{"formula": "Ba2CaMoO6", "sg": "I4/m", "measured": "Ba2CaMoO6 (Fm-3m): highest zone-centre phonon = 802 cm⁻¹ (powder, Raman)", "xc": "PBE", "remark": "without LO-TO splitting", "top optical phonon [cm⁻¹]": 757}
{"formula": "Na5AgMn3O6", "sg": "C2/c", "xc": "PBE+U", "lattice constant a [Å]": 12.18, "lattice constant b [Å]": 12.95, "lattice constant c [Å]": 5.927, "β of the conventional cell [°]": 113.6}